DFT results

crystal & space group & system & method & remark & result & experiment \\
\hline
WMo$_{2}$S$_{3}$Se$_{3}$ & No. 8 & nanosheet, 2 layers thick & PBE+D3(BJ) & - & nearest-neighbor distance averaged over all atoms 2.446 Å; thickness between the outermost atoms 9.484 Å; mean spacing of neighbouring layers 6.231 Å & - \\
Na$_{2}$Au & No. 140 & W substitutional on Na ($\mathrm{W_{Na}}$), substitution level 1/16 & r2SCAN+D3(BJ)-ATM & - & substitution energy E$_{sub}$ 4.50 eV & - \\
Na$_{2}$Li$_{2}$TeSe & No. 160 & (11$\bar{2}$0) surface, 7.1 Å thick film & GGA-PBE & doubtful: it includes the strain energy of another functional's geometry & surface energy γ 0.29 J m⁻² & - \\
Al$_{3}$PAs$_{2}$ & No. 9 & - & GGA-PBEsol & - & formation energy from the elements -0.48 eV atom⁻¹ & - \\
Mo3Ru3Co & R3m & - & PET-OMat-S (machine-learned potential) & - & lowest zone-center optical phonon frequency (negative if imaginary) 54.29 1/cm & - \\
Al5As3Sb2 & C2 & - & WC & doubtful: it includes the strain energy of another functional's geometry & formation energy from the elements -0.31 eV atom⁻¹ & - \\
Mg$_{5}$ZnO$_{6}$ & No. 65 & (010) surface, 19.0 Å thick film & HSE06 & - & calculated band gap 3.95 eV & - \\
molybdenum mononitride (MoN) & No. 194 & Mn substitutional on Mo ($\mathrm{Mn_{Mo}}$) (site 1 of 2), 25% Mn substitution & r²SCAN & - & electronic DOS in a window of about ±0.4 eV centered on the Fermi energy 0.435 states/eV per atom; spin polarisation in the vicinity of the Fermi level 13.61 %; total spin moment m$_{s}$ of the cell 2.575 μ_B; highest spin magnetic moment among all atomic sites 2.834 μ_B & - \\
Fe3RuZn2Ge2 & I4mm & - & LDA & - & magnetic moment per atom 0.36 μ_B/atom & - \\
NiCuO$_{4}$ & No. 74 & (110) surface, 6.0 Å thick film & GGA-PBE & doubtful: it includes the strain energy of another functional's geometry & surface energy γ 0.81 J m⁻² & - \\
molybdenum ditelluride (MoTe$_{2}$) & - & neutral Te-site vacancy ($\mathrm{V_{Te}}$) in a sheet, 36-site supercell, μ_Te at the Te-rich limit & GGA-PBE & - & defect formation enthalpy ΔH$_{f}$ 2.41 eV & - \\
InAl2PAs2 & Imm2 & (100) surface, 6.1 Å film & GGA-PBE & - & calculated band gap 0.45 eV & - \\
Mo$_{3}$ReTe$_{8}$ & No. 25 & neutral Mo-on-Te antisite defect ($\mathrm{Mo_{Te}}$) (site 4 of 4), 24-atom simulation cell & r2SCAN+rVV10 & - & mean outward displacement of first-shell atoms from the defect site -0.159 Å; displacement d$_{max}$ of the most displaced host atom 0.204 Å & - \\
TiMoSe$_{4}$ & No. 187 & - & PBE+D3(BJ) & - & electronic DOS in a window of about ±0.4 eV centered on the Fermi energy 0.283 states/eV per atom & - \\
NaCl-type thorium monosulfide & - & - & SevenNet-0 (machine-learned potential) & - & volume per atom 23.3 Å³ per atom & volume = 22.93 Å³/atom (diffraction) \\
InScN2 & Cm & (010) surface, 7.1 Å film & GGA-PBEsol & - & surface energy γ 1.53 J m⁻² & - \\
TiCu & P-6m2 & (11-20) surface, 7.9 Å film & LDA & doubtful: it includes the strain energy of another functional's geometry & surface energy γ 2.09 J m⁻² & - \\
HfTa$_{3}$C$_{4}$ & No. 166 & N substitutional on C ($\mathrm{N_{C}}$) (next to 2 Hf and 4 Ta), +3% (111) epitaxial strain, dopant fraction 1/16 & GGA-PBE & - & electronic DOS in a window of about ±0.4 eV centered on the Fermi energy 0.323 states/eV per atom & - \\
Sr$_{2}$ZrSnO$_{6}$ & No. 87 & (100) surface, 8.7 Å thick film & HSE06@PBE & - & electron affinity 3.02 eV & - \\
CoNiSi$_{2}$ & No. 31 & - & GGA-PBE & - & volume per atom 12.0 Å³ per atom & - \\
cadmium antimonide (CdSb) & No. 61 & (001) surface, 8.5 Å thick film & GGA-PBEsol & - & ionization potential (IP) 4.57 eV & - \\
rutile tin dioxide & No. 136 & Si substitutional on Sn ($\mathrm{Si_{Sn}}$), substitution level 1/8 & HSE06@PBE & - & calculated max. energy gap near E$_{F}$ 2.903 eV; calculated HOMO-LUMO gap 2.903 eV & undoped SnO2 (rutile, P42/mnm): band gap = 3.5 eV \\
Hf$_{2}$ZrTiS$_{8}$ & No. 10 & - & PBE+D3(BJ) & - & calculated max. energy gap near E$_{F}$ 0.328 eV; calculated HOMO-LUMO gap 0.328 eV & - \\
B2AlAsSb2 & P3m1 & Ge substituting for As, 1 in 4 & LDA & doubtful: it includes the strain energy of another functional's geometry & substitution energy E$_{sub}$ 1.06 eV & - \\
Pb$_{2}$SSe & No. 156 & (11$\bar{2}$0) surface, 8.4 Å thick film & LDA & - & calculated direct band gap 0.955 eV & bulk PbS0.5Se0.5 (alloy, Fm-3m): band gap = 0.33 eV (300 K) \\
InGaAlN$_{3}$ & No. 156 & C substitutional on N ($\mathrm{C_{N}}$) (next to 1 Al and 3 Ga), 16.7% C substitution & GGA-PBEsol & doubtful & total spin moment m$_{s}$ of the cell 0.158 μ_B; highest spin magnetic moment among all atomic sites 0.046 μ_B & - \\
Pb$_{3}$HgSeTe$_{3}$ & No. 38 & (010) surface, 18.2 Å thick film & rSCAN & - & electron affinity 4.17 eV & - \\
Mo$_{6}$IrPt & No. 200 & Cu substitutional on Pt ($\mathrm{Cu_{Pt}}$), substitution level 1/4 & GGA-PBEsol & - & cell length a 4.940 Å; average bond length at the dopant site (12 nearest neighbors) 2.718 Å; change in cell volume per atom -0.695 % & - \\
3R-tungsten disulfide & - & nanosheet, number of layers: 1 & GGA-PBE & - & ionization potential (IP) 5.68 eV & WS2 (R3m): ionisation energy = 5.74 eV (film, 1 layer) \\
TaW2Mo & Cmm2 & (010) surface, 9.0 Å film & LDA & - & electronic DOS in a window of about ±0.2 eV centered on the Fermi energy 0.717 states/eV per atom & - \\
La$_{4}$P$_{3}$N & No. 221 & - & PET-OMAD-S (machine-learned potential) & - & volume per atom 25.0 Å³ per atom & - \\
scheelite-type LuVO4 & I41/a & (001) surface, 8.2 Å film & vdW-DF2 & - & ionization potential (IP) 7.65 eV & - \\